DFT results

According to r2SCAN, the (110) surface of CsHSe (P21/m) (10.8 Å film) has a calculated direct band gap of 3.251 eV.
As measured, Al0.2In0.8P (P63mc) has a band gap of 1.8 eV (nanostructure, 300 K, broad cathodoluminescence peak assigned to the shell). At the HSE06 level, the (100) surface of In4AlP5 (I-4m2) (6.1 Å film) shows a calculated direct band gap of 1.504 eV.